Crystal; Space group; System; Functional; Remark; Result; experiment
BiSb3Se3Te3; -; sheet; HSE06; doubtful; ionization potential 5.8 eV; -
Ga5P2As2Sb(100); Imm2; t_film = 8.0 Å; HSE06+D3(BJ)-ATM; -; calculated smallest direct gap 1.469 eV; -
HfZrS4; C2/m; sheet, 2 monolayers; LDA; -; calculated band gap 0.9 eV; -
gallium phosphide (GaP); -; (110) face, t_film = 3.9 Å; PBE; -; ionization potential 5.6 eV; ionisation energy 6.01 eV ((110) face)
Hf3SSe4Te; P3m1; Br substituting for Te, 1 in 4; r2SCAN; doubtful: it includes the strain energy of another functional's geometry; substitution energy -0.9 eV; -
Mg2CdZn2S5(11-20); R3m; t_film = 5.9 Å; PET-OMat-S (machine-learned potential); -; surface energy 0.4 J/m²; -
tantalum arsenide (TaAs); I41md; (110) face, t_film = 7.3 Å; MS2; -; work function 4.3 eV; -
FeNi4; C2/m; -; EAM (force field); without LO-TO splitting; highest zone-center phonon frequency 404 cm⁻¹; -
PdPtBrCl3; -; sheet; LDA; doubtful: it includes the strain energy of another functional's geometry; energy of mixing from PdPtCl4 and PdPtBr4 as such sheets 5.166 meV/atom; -
H4SnN2F2; C2/m; sheet, number of layers: 1; vdW-DF-C09; -; electron affinity 2.3 eV; -
TiMoS4; Cm; sheet, 2 monolayers; PBE+D3(BJ); -; cleavage energy 0.6 J/m²; -
Pt2STe(010); P21/m; t_film = 5.7 Å; PET-OMAD-S (machine-learned potential); -; surface energy 0.9 J/m²; -
CsBSe3(001); P21/c; t_film = 5.9 Å; PBEsol; -; ionization potential 4.6 eV; -
LiGe2N3; Cmc21; -; PBEsol; -; calculated smallest direct gap 2.890 eV; band gap 3.9 eV (powder, diffuse reflectance)
YSc4N5(100); C2/m; t_film = 9.4 Å; rev-vdW-DF2; -; electron affinity 3.5 eV; -
gallium nitride (GaN); -; -; PBEsol; -; "calculated widest gap near the Fermi level 1.888 eV; calculated gap between filled and empty levels 1.888 eV"; band gap 3.51 eV (wurtzite, 2 K)
CaLi2(100); I4/mmm; t_film = 17.1 Å; PW91; -; density of states within about 0.2 eV of the Fermi level 0.782 states/eV per atom; -
anatase titanium dioxide(110); -; t_film = 12.0 Å; PBEsol; -; "mean distance to the nearest neighbour 1.864 Å; distance between the film's outermost nuclei 10.96 Å; shortest distance between two atoms 1.780 Å"; -
TiSnS3Se; Pm; sheet, 2 layers; r2SCAN+rVV10; doubtful; work function 6.3 eV; -
Hf3Zr2N5(010); Immm; t_film = 4.5 Å; r2SCAN; -; surface energy 1.6 J/m²; -
GaSn(100); I-4m2; t_film = 16.6 Å; PET-OMat-S (machine-learned potential); -; surface energy 0.3 J/m²; -
GeSiCSn; P3m1; (11-20) surface, 7.4 Å film; PBE+D3; -; calculated band gap 0.3 eV; -
RuO2; P42/mnm; (001) surface, 20.1 Å film; PBE; -; work function 4.4 eV; RuO2 (P42/mnm): work function 5.1 eV
SnO; Pmn21; sheet, 3 layers; rev-vdW-DF2; -; ionization potential 5.2 eV; SnO (P4/nmm): ionisation energy 4.65 eV (film, p-type, measured in air, photoelectron spectroscopy in air)
cesium calcium bromide (CsCaBr3); P63/mmc; (10-10) face, t_film = 20.0 Å; PBE0@PBE; -; ionization potential 7.3 eV; -
CoPtSi2(010); Pmc21; t_film = 5.9 Å; LDA; -; density of states within about 0.2 eV of the Fermi level 0.464 states/eV per atom; -
gamma′-AlNi3; Pm-3m; -; MACE-MPA-0 (machine-learned potential); -; elastic Debye temperature 470.4 K; Debye temperature 462 K (from elastic constants, from measured elastic moduli)
LaTe3; -; Se substituting for Te (4-fold site) in a sheet, 1 in 24; PET-OMat-S (machine-learned potential); doubtful: the cells may differ in a second way, such as a distortion that only some of them made, so their differences needn't come from the stated change; substitution energy -0.6 eV; -
Sc5InN6; P-3m1; -; LDA; -; "lattice constant a 3.167 Å; lattice constant c 15.40 Å"; -
TiWO5; Pmn21; (100) surface, 7.6 Å film; PBE; -; "mean distance to the nearest neighbour 1.778 Å; distance between the film's outermost nuclei 6.527 Å; shortest distance between two atoms 1.701 Å"; -
WSTe; R3m; sheet, 3 layers; PET-OMat-S+D3(BJ) (machine-learned potential); -; cleavage energy 0.6 J/m²; -
aluminum monoselenide (AlSe); C2/m; sheet, number of layers: 1; optB88-vdW; -; calculated smallest direct gap 2.908 eV; -